DFT results

Calculations on trigonal Ge6SSeTe4 (P-3m1, no. 164) with WC yield a theoretical lowest direct band-gap energy E$_{dir}$ of 0.316 eV.
With DD-PBE0, we obtain for NaHCl$_2$ (Pnnm) ([010] axis strained uniaxially by +1.5%) a theoretical lowest direct band-gap energy E$_{dir}$ of 8.796 eV.
Calculations on Ag$_2$TiCl$_6$ (R-3) with HSE06+D3(BJ) yield a theoretical lowest direct band-gap energy E$_{dir}$ of 2.920 eV.
Calculations on PbMgS$_2$ (P3m1) (at a pressure of 8 GPa) with HSE06@PBE yield a theoretical lowest direct band-gap energy E$_{dir}$ of 1.603 eV.
Experimentally, Kr (solid, Fm-3m) has a band gap of 11.6 eV (single crystal). Calculations on Kr (P6$_3$/mmc) with QSGW yield a theoretical lowest direct band-gap energy E$_{dir}$ of 12.49 eV and a median of the energy distribution of optical transitions of 18.19 eV.
Calculations on C$_{12}$H$_{14}$Ru (P2$_1$2$_1$2$_1$) (at a pressure of 3 GPa) with HISS yield a theoretical lowest direct band-gap energy E$_{dir}$ of 4.345 eV.
Calculations on Zn2PtO4 (Cmmm) with PBE0-1/3 yield a theoretical lowest direct band-gap energy E$_{dir}$ of 4.727 eV.
Calculations on ordered Sn$_{0.5}$Si$_{0.5}$O$_2$ (P312) ((0001) plane strained biaxially by -3%) with PBEsol0 yield a theoretical lowest direct band-gap energy E$_{dir}$ of 4.267 eV.
With vdW-DF-cx, we obtain for Sb$_4$Ta$_2$O$_{11}$ (P-1) a theoretical lowest direct band-gap energy E$_{dir}$ of 2.634 eV.
With GGA-PBEsol, we obtain for Ba4SbBr5 (C2/m) a theoretical lowest direct band-gap energy E$_{dir}$ of 1.632 eV.
With HSE06+D3(BJ), we obtain for C$_7$H$_3$F$_2$P (P2$_1$/m) a theoretical lowest direct band-gap energy E$_{dir}$ of 3.645 eV.
As measured, BP (F-43m) has a smallest direct gap of 4.25 eV (film, photo- and electroreflectance). With PBE0-1/3, we obtain for wurtzite BP (P63mc) (+4.5% shear strain between [1-100] and [11-20]) a theoretical lowest direct band-gap energy E$_{dir}$ of 4.287 eV, an E$_{strained}$ − E$_{unstrained}$ of 13.99 meV atom⁻¹ and a shear component of the stress tensor of 8.691 GPa.
Calculations on LiYbTe$_2$ (R-3m) with r²SCAN (remark: 4f levels left out) yield a theoretical lowest direct band-gap energy E$_{dir}$ of 2.687 eV.
With PBE0, we obtain for Sr4Te3S (Pm-3m) (-1% uniaxial strain along [001]) a theoretical lowest direct band-gap energy E$_{dir}$ of 3.420 eV.
With rev-vdW-DF2, we obtain for Ba$_2$BiSb$_3$O$_8$ (Cm) a theoretical lowest direct band-gap energy E$_{dir}$ of 2.989 eV.
In the lab, SiO2 (P42/mnm) shows an optical gap of 8.75 eV (single crystal, 290 K, optical absorption threshold). Calculations on α-cristobalite SiO2 (P41212) with DD-r2SCANH yield a theoretical lowest direct band-gap energy E$_{dir}$ of 10.50 eV.